{"formula": "cubic CsPbBr3", "case": "uniaxially strained by -2.4% along [111]", "xc": "PBE0", "calculated E_gap [eV]": 2.9}
{"formula": "WReSe4", "sg": "P-6m2, #187", "xc": "r²SCAN", "total magnetic moment per atom [Bohr magnetons per atom]": 0.2}
{"formula": "TaMo3C4", "sg": "Pm-3m, #221", "xc": "GGA-PBE", "remark": "without LO-TO splitting", "highest Γ-point phonon frequency [cm⁻¹]": 604}
{"formula": "Pd3P", "sg": "I-4", "xc": "r²SCAN", "remark": "doubtful: it includes the strain energy of another functional's geometry", "ΔH_f [eV/atom]": -0.4}
{"formula": "LaAl6", "sg": "P4/nbm", "xc": "GGA-PBEsol", "a-axis lattice constant [Å]": 5.959, "cell parameter along the c axis [Å]": 7.972, "calculated density [g cm⁻³]": 3.529, "⟨d_NN⟩ [Å]": 2.677}
{"formula": "ordered Hf0.25Zr0.75O2", "sg": "Pmm2, #25", "case": "(100) in-plane biaxial strain of +1.6%", "xc": "PET-MAD-S 1.6+D3(BJ) (machine-learned potential)", "lowest optical-branch frequency at the BZ center (negative for an imaginary mode) [cm⁻¹]": -61.07}
{"formula": "Al3PAs2", "sg": "P3m1", "xc": "SevenNet-0 (machine-learned potential)", "volume per atom [A^3/atom]": 23}
{"formula": "TlNbSi2", "sg": "P63mc, #186", "xc": "GGA-PBEsol", "average DOS within approximately ±0.2 eV of the Fermi level [states/eV per atom]": 0.599}
{"formula": "Sr2TiZrO6", "sg": "P4/mmm, #123", "case": "at a pressure of 3 GPa", "xc": "GGA-PBEsol", "volume per atom [A^3/atom]": 13}
{"formula": "SrSc2NbO6", "sg": "R32, #155", "xc": "LDA", "volume per atom [A^3/atom]": 12}
{"formula": "MnNiAl2", "sg": "P4/mmm, #123", "measured": "Ni0.5Mn0.5Al (alloy, Pm-3m): saturation moment per atom = 0.385 μB (4 K, vibrating sample magnetometry)", "xc": "GGA-PBEsol", "total magnetic moment per atom [Bohr magnetons per atom]": 0.3}
{"formula": "SrCa2Co2O6", "sg": "I4/mmm, #139", "xc": "PBE+U", "largest local magnetic moment (spin contribution) [Bohr magnetons]": 2.830}
{"formula": "Zn4SiS6", "sg": "Cc, #9", "case": "in the unit cell of Cd4SiS6", "xc": "HSE06@PBE", "calculated E_gap [eV]": 2.6}
{"formula": "K2Bi4S7", "sg": "C2/c", "xc": "HSE06@PBE", "calculated E_g^dir [eV]": 2.228}
{"formula": "BaSrTi2O6", "sg": "Fm-3m, #225", "case": "(001) in-plane biaxial strain of +4.5%", "xc": "rVV10", "strain energy E_s [meV atom⁻¹]": 46.51, "average in-plane stress (σ_xx + σ_yy)/2 (tensile > 0) [GPa]": 12.08}
{"formula": "Tl2Ga2SeTe3", "sg": "Cmmm", "xc": "GGA-PBEsol", "ΔH_f [eV/atom]": -0.4}
{"formula": "NiCu2", "sg": "Fm-3m, #225", "xc": "LAK", "remark": "doubtful: differences from other cells or methods may come from unequal k-meshes, smearings or other settings", "lowest optical-branch frequency at the BZ center (negative for an imaginary mode) [cm⁻¹]": 205.7}
{"formula": "Ti4CrFe2Co", "sg": "R3m, #160", "xc": "GGA-PBEsol", "average DOS within approximately ±0.2 eV of the Fermi level [states/eV per atom]": 0.638}
{"formula": "W2MoReS8", "sg": "P-6m2, #187", "case": "at a pressure of 2 GPa", "xc": "r2SCAN+D3(BJ)", "average DOS within approximately ±0.4 eV of the Fermi level [states/eV per atom]": 0.274}
{"formula": "Mo3Si5C8", "sg": "P3m1, #156", "case": "(10-10) in-plane biaxial strain of +1%", "xc": "PET-OMAD-S (machine-learned potential)", "volume per atom [A^3/atom]": 11}
{"formula": "VPtNi2Si4", "sg": "Pm, #6", "xc": "PET-OMat-S (machine-learned potential)", "G_VRH [GPa]": 46.43, "polycrystalline Young's modulus (Hill) [GPa]": 126.9, "Voigt-Reuss-Hill Poisson ratio ν_VRH": 0.366, "aggregate compressional wave velocity V_P [km/s]": 5.575, "aggregate shear-wave velocity V_S [km/s]": 2.560, "Debye temperature Θ_D from the average sound velocity [K]": 356.9}
{"formula": "NaFeAs", "sg": "P4/nmm", "case": "-1% uniaxial strain along [001]", "xc": "GGA-PBE", "remark": "doubtful", "lowest optical-branch frequency at the BZ center (negative for an imaginary mode) [cm⁻¹]": 139.6}
{"formula": "Hf2ZrTaSi4", "sg": "Pmm2, #25", "xc": "RPBE", "remark": "doubtful: it includes the strain energy of another functional's geometry", "ΔH_f [eV/atom]": -0.4}
{"formula": "KYOS", "sg": "Pmm2, #25", "xc": "HSEsol", "calculated E_gap [eV]": 2.6}
{"formula": "CdZn3S3Se", "sg": "R3m, #160", "xc": "WC", "calculated E_gap [eV]": 1.4}
{"formula": "ordered W0.5Mo0.5Se2", "sg": "Pmmn, #59", "case": "uniaxially strained by -0.5% along [010]", "xc": "PBE+D3(BJ)", "a-axis lattice constant [Å]": 3.280, "length of lattice vector b [Å]": 12.69, "cell parameter along the c axis [Å]": 5.682, "calculated density [g cm⁻³]": 8.363, "⟨d_NN⟩ [Å]": 2.529, "distance from molybdenum to the closest atom in its first coordination shell [Å]": 2.527}
{"formula": "Ta2O5", "sg": "Pmmn, #59", "case": "(010)-plane biaxial strain: +2.25%, cell clamped out of plane", "measured": "unstrained Ta2O5 (Amm2): band gap = 4.0 eV (powder, diffuse reflectance)", "xc": "GGA-PBE", "calculated E_g^dir [eV]": 3.058}
{"formula": "ZrGeO4", "sg": "I-4m2, #119", "xc": "GGA-PBE", "calculated E_g^dir [eV]": 2.870}
{"formula": "MoRh", "sg": "R-3m, #166", "case": "(0001) in-plane biaxial strain of -1%", "measured": "unstrained MoRh (phase not stated): band gap = 0 eV (a metal, no gap)", "xc": "GGA-PBE", "calculated E_gap [eV]": 0.0}
{"formula": "CuAl7", "sg": "Cmmm, #65", "xc": "GGA-PBE", "calculated E_gap [eV]": 0.0}
{"formula": "Al2NP", "sg": "R3m, #160", "xc": "GGA-PBEsol", "ΔH_f [eV/atom]": -0.7}
{"formula": "Rb2KMnF5", "sg": "P4/mbm, #127", "xc": "PBE+U", "ΔH_f [eV/atom]": -2.8}